Simulation summary

Calculations on FeCo3Pd3 in Imm2 (at 12 GPa) with v2-sregTM yield a density of states within about 0.2 eV of the Fermi level of 0.659 states/eV per atom, a spin polarisation near the Fermi level of -63.17 % and a largest spin moment on one atom of 2.831 μB.
With HSE, we obtain for TaNbN2 in Pm (Pm order with 42% unlike pairs) a density of states within about 0.4 eV of the Fermi level of 0.090 states/eV per atom.
Calculations on caesium hexafluorobromate in R-3m, #166 (with the lattice vectors of CsClF6) with r²SCAN yield a median energy of the optical transitions of 7.752 eV.
With GGA-PBEsol, we obtain for SnIn7Pt4Rh2 in Pm, #6 ([100] axis strained uniaxially by -1.6%) a density of states within about 0.4 eV of the Fermi level of 0.479 states/eV per atom, an energy relative to the unstrained cell of 0.404 meV/atom and a uniaxial stress, positive in tension of -0.355 GPa.
With r²SCAN, we obtain for Ga3AlNa4O8 in P1, #1 a formation energy of -2.3 eV/atom.
Calculations on Hg2CdMgTe4 in P4mm, #99 with LAK (remark: doubtful: it includes the strain energy of another functional's geometry) yield a formation energy of -0.2 eV/atom.
Calculations on Al3Ni2Cr in P4/mmm, #123 ((001)-plane biaxial strain: +2%) with MACE-MPA-0 (machine-learned potential) (remark: not the ground state) yield a volume of 13 Å³/atom.
Calculations on In9ScCa2 in I4/mmm, #139 with SevenNet-l3i5 (machine-learned potential) yield a lowest optical phonon at the zone centre (negative if imaginary) of 21.27 cm⁻¹.
Calculations on BaSrCl4 in P4/mmm (+2.4% biaxial strain in the (110) plane) with mBJ yield a calculated smallest direct gap of 6.907 eV.
With GGA-PBEsol, we obtain for In3GaAl3P7 in R3m (+2% biaxial strain in the (0001) plane) a hole mass (harmonic mean over directions) of 0.258 m_e, an energy relative to the unstrained cell of 8.636 meV/atom and a mean in-plane stress, positive in tension of 3.040 GPa.
Calculations on CoNbGe in Pnma, #62 (with the lattice vectors of MnCoGe) with r²SCAN yield a density of states within about 0.4 eV of the Fermi level of 0.591 states/eV per atom.
In experiments on C6H20Cl2N2O10 (C2/c) at ambient pressure, the volume is 8.63 Å³/atom (150 K, diffraction). Calculations on C6H20Cl2N2O10 in C2/c, #15 (under 6 GPa pressure) with PET-OMat-S+D3(BJ) (machine-learned potential) yield a volume of 7 Å³/atom.
Calculations on Cu2CrSiSe4 in Pmn21 with GGA-PBEsol yield a density of states within about 0.4 eV of the Fermi level of 0.386 states/eV per atom, a spin polarisation near the Fermi level of 98.60 % and a largest spin moment on one atom of 3.325 μB.
With LDA (VWN), we obtain for PbZn4Cu5 in P4/mmm, #123 a density of states within about 0.2 eV of the Fermi level of 0.288 states/eV per atom.
With OFR2, we obtain for CuRuCaSi2 in I-4m2, #119 ((001)-plane biaxial strain: -1.5%) a density of states within about 0.2 eV of the Fermi level of 0.538 states/eV per atom and a mean in-plane stress, positive in tension of -2.384 GPa.
With r²SCAN, we obtain for TiNiScSi2 in C2/m, #12 a formation energy of -0.8 eV/atom.
With HSE, we obtain for WMoHfN3 in Imm2, #44 (under 5 GPa pressure) a density of states within about 0.2 eV of the Fermi level of 0.363 states/eV per atom.
Calculations on W3MoO12 in Pmmm (-1.6% biaxial strain in the (010) plane) with r²SCAN (remark: doubtful) yield an electron effective mass of 0.26 m_e.
Calculations on HfSn3S3Se5 in P3m1, #156 ((0001) plane strained biaxially by +2%, remaining dimensions unchanged) with HSE yield a calculated band gap of 1.4 eV.
With r²SCAN, we obtain for PdBa4 in Pm-3m, #221 (with the lattice vectors of Ba4Ni) a Poisson's ratio (Hill average) of 0.280, a longitudinal speed of sound in a polycrystal of 2.605 km/s, a transverse speed of sound in a polycrystal of 1.440 km/s and an elastic Debye temperature of 129.0 K.
Calculations on AlCoRhMn in P-43m, #215 with TM (remark: doubtful: it includes the strain energy of another functional's geometry) yield a formation energy of -0.5 eV/atom.
With SevenNet-l3i5 (machine-learned potential), we obtain for C18H10F2N2O4 in P-1, #2 (remark: doubtful: it includes the strain energy of another functional's geometry) a formation energy of -0.3 eV/atom.
Calculations on CuC4N6 in P42/mnm, #136 with PBEsol+DMFT yield a largest lasting moment of a d shell in the paramagnet of 0.720 μB and a largest instantaneous moment of a d shell of 0.882 μB.
Calculations on AlIn2GaN4 in I4/mmm, #139 with GGA-PBEsol yield a formation energy of -0.1 eV/atom.